Measurements on unstrained ZrO2 (tetragonal, P42/nmc) find a band gap of 5.8 eV. When tetragonal ZrO2 ((001) plane strained biaxially by -2.4%) is calculated with GW (G0W0@PBE), the calculated VBM–CBM gap is 5.72 eV.

In the lab, unstrained MnNi3 (Pm-3m) shows an ordered moment of 3.2 μB (for Mn, ordered alloy). When L12 MnNi3 (Pm-3m) (+0.5% biaxial strain in the (111) plane) is calculated with DFT-r2SCAN, the total density of states (TDOS) at EF is 0.421 states/eV per atom, the average band velocity magnitude at EF is 4.623 10⁵ m/s, the spin polarisation of the electronic states near the Fermi level is -24.62 % and the max. atomic spin moment ms is 3.479 Bohr magnetons.

When W5Ta (Cmmm) is calculated with PW91, the volume is 16.5 Å³ per atom.

In the lab, GaSb (P63mc) shows a band gap of 0.84 eV (nanostructure, monochromated valence EELS onset). When wurtzite GaSb (No. 186) (at p = 2 GPa) is calculated with GW (G0W0@PBE), the calculated minimum direct energy gap is 0.628 eV.

When Si2CGe (No. 8) is calculated with DFT-PBE, the cell parameter a is 11.50 Å, the length of lattice vector b is 3.442 Å, the unit cell dimension c is 6.226 Å, the ρ is 3.849 g/cc, the mean nearest-neighbour (NN) spacing is 2.039 Å and the conventional unit-cell parameter β is 99.56 degrees.

When Cr5FeSe3Te3 (No. 156) ((0001) plane strained biaxially by -1.5%) is calculated with DFT-PBEsol, the net magnetic moment μ is 1.46 μB/atom.

When unstrained CoFe (Pm-3m) is measured, the saturation moment per atom is 2.5 μB (0 K). We ran DFT-PBEsol on CoFe (No. 65) (+1% strain along the [001] axis, no transverse cell relaxation) (remark: doubtful) and found that its net magnetic moment μ is 2.14 μB/atom.

As measured, SnS2 (P63mc) has a band gap of 2.22 eV (4-layer polytype, optical absorption). We ran DFT-r2SCAN on 4H-SnS2 and found that its calculated VBM–CBM gap is 1.39 eV.

We ran PBE+U on SrV2Ru2O9 (No. 36) and found that its cell parameter a is 23.36 Å, its length of lattice vector b is 5.448 Å and its unit cell dimension c is 5.479 Å.

When unstrained Sb (R-3m) is measured, the highest zone-centre phonon is 150.8 cm⁻¹ (single crystal, 290 K, femtosecond pump-probe reflectivity). We ran PBE+D3 on rhombohedral Sb (R-3m) (-2.4% biaxial strain in the (0001) plane) (remark: without LO-TO splitting) and found that its highest phonon wavenumber at q = 0 (without LO–TO splitting) is 147 1/cm.

We ran Stillinger-Weber (force field) on ordered Cd0.6Hg0.4Se (No. 119) ((110) plane strained biaxially by -1.2%) and found that its volume is 27.5 Å³ per atom.

When ZrSiN2O (No. 9) is calculated with revPBE (remark: doubtful), the hole effective mass (harmonic mean over directions) is 1.966 mₑ.

When ordered Mg0.5Zn0.5O (No. 156) (ε_[0001] = -0.8%, uniaxial) is calculated with DFT-PBE, the volume is 12.2 Å³ per atom.

When C2Si3 (No. 166) is calculated with DFT (LDA), the electronic DOS in a window of about ±0.2 eV centered on the Fermi energy is 0.223 states/eV per atom.

When ordered Ta0.25Nb0.75P (No. 25) is calculated with DFT-r2SCAN, the lowest optical phonon frequency at Γ (imaginary shown as negative) is 86.81 1/cm.

When ScPb2BiO6 (Fm-3m) is calculated with DFT-PBE, the ΔHf is -1.55 eV/atom.